{"formula": "BiPbO2Br", "sg": "P4/mmm", "experimental value": "BiPbO2Br (alloy, I4/mmm): band gap = 2.3 eV (absorption edge in diffuse reflectance at ambient pressure)", "xc": "r2SCAN+rVV10", "theoretical lowest direct bandgap [eV]": 1.15}
{"formula": "VO2H2", "sg": "P-3m1", "xc": "r2SCAN", "theoretical lowest direct bandgap [eV]": 1.35}
{"formula": "Ag2HgBr4", "sg": "Fd-3m", "xc": "HSE06", "theoretical lowest direct bandgap [eV]": 1.62}
{"formula": "Ag5CsTe3", "sg": "P4_2/mnm", "xc": "HSE06", "theoretical lowest direct bandgap [eV]": 0.54}
{"formula": "Cs4SnSeCl4", "sg": "P21/m", "xc": "HSE06", "theoretical lowest direct bandgap [eV]": 2.50}
{"formula": "HfKO2F", "sg": "P4/mmm", "xc": "r2SCAN+rVV10", "theoretical lowest direct bandgap [eV]": 4.14}
{"formula": "delafossite CoAgO2", "sg": "R-3m", "xc": "r2SCAN", "theoretical lowest direct bandgap [eV]": 1.31}
{"formula": "CoAgF3", "sg": "R-3", "xc": "r2SCAN+U", "theoretical lowest direct bandgap [eV]": 1.95}
{"formula": "MoNiPb2O6", "sg": "Fm-3m", "xc": "r2SCAN+rVV10", "theoretical lowest direct bandgap [eV]": 2.00}
{"formula": "SrCO3", "sg": "R3m", "experimental value": "SrCO3 (strontianite, Pnma): density = 3.785 g/cm³ (299 K, X-ray cell volume)", "xc": "HSE06", "theoretical lowest direct bandgap [eV]": 6.47, "ρ_calc [g/cm3]": 3.74, "formation energy with respect to competing phases [meV/atom]": 36}
{"formula": "KCr2F6", "sg": "I-4m2", "xc": "r2SCAN+U+rVV10", "theoretical lowest direct bandgap [eV]": 1.05}
{"formula": "Tl5Te2Cl", "sg": "I4/mcm", "xc": "HSE06", "theoretical lowest direct bandgap [eV]": 0.45}